First-principles data

monoclinic Nb4VC2N3 (Cm, #8) ((001) biaxial strain, ε∥ = -3%, ε⊥ = 0) was studied in PBEsol, where its density of states N(E) averaged over approximately EF ± 0.2 eV equals 0.443 states/eV per atom, its strain energy equals 48.33 meV atom⁻¹ and its avg. in-plane stress (+ = tension) equals -26.86 GPa.
trigonal SnPt2S6 (P-3m1, #164) ((0001) biaxial strain, ε∥ = +2%, ε⊥ = 0) was studied in PET-OMat-S+D3(BJ) (machine-learned potential), where its strain energy equals 10.46 meV atom⁻¹ and its avg. in-plane stress (+ = tension) equals 4.212 GPa.
Within optB86b-vdW, CoNi2 (Fm-3m) (remark: doubtful: the average over energy may be far from the value at the Fermi level itself, and can even change the other way) is found to have a density of states N(E) averaged over approximately EF ± 0.2 eV of 1.835 states/eV per atom.
hexagonal ReAsF (P-6m2, #187) (pressure: 1.5 GPa) was studied in r²SCAN+rVV10, where its density of states N(E) averaged over approximately EF ± 0.2 eV equals 0.649 states/eV per atom.
Within PBEsol, tetragonal Ti2CO2 (I-4m2, #119) (uniaxially strained by +3% along [100], zero transverse strain) is found to have a strain energy of 6.897 meV atom⁻¹ and a longitudinal stress in uniaxial tension (+) or compression (−) of 5.924 GPa.
Within SevenNet-l3i5 (machine-learned potential), Heusler TiRu2Al is found to have a G_VRH of 48.05 GPa, a Young's modulus (Voigt–Reuss–Hill average) of 132.4 GPa, a C11 of 267.8 GPa, a C12 of 137.6 GPa, a C44 of 39.13 GPa and a Poisson's ratio (Voigt–Reuss–Hill average) of 0.378.
Within vdW-DF-cx, orthorhombic CdCoF4 (Cmmm, #65) is found to have a net magnetization of 0.50 μ_B/atom.
Within PBEsol, CaCN2 (R-3m) (+1% biaxial strain in the (0001) plane) is found to have a c of 14.70 Å, a calculated density of 2.290 g cm⁻³, an average nearest-neighbor distance ⟨dNN⟩ of 1.541 Å, a shortest C–X distance (X in the first shell) of 1.235 Å, a d_max from C to its first coordination shell of 1.235 Å and a relative change in the (0001) interplanar spacing of -0.539 %. Experiment gives unstrained CaCN2 (R-3m) a = 3.701, c = 14.714 Å (diffraction). Experiment gives unstrained CaCN2 (hexagonal, R-3m) a density of 2.29 g/cm³ (298 K).
Within rev-vdW-DF2, hexagonal Au2CuSn (P-6m2, #187) is found to have an average volume per atom of 20.0 Å³ per atom.
tetragonal ZrTaCu2 (P4mm, #99) (under biaxial strain of +1% in the (001) plane) was studied in PBEsol, where its relative change in the (001) interplanar spacing equals -1.623 %.
trigonal ordered HfS0.5Se1.5 (P3m1, #156) was studied in GW (G0W0@LDA), where its computed minimum direct band gap equals 1.795 eV. Experimentally, HfS0.5Se1.5 (alloy, P-3m1) has a band gap of 1.35 eV (300 K, optical absorption edge).
Within LDA (VWN), alpha-GeSe (Pnma) is found to have a computed minimum direct band gap of 0.768 eV. Experimentally, GeSe (Pnma) has a smallest direct gap of 1.15 eV (single crystal, room-temperature absorption).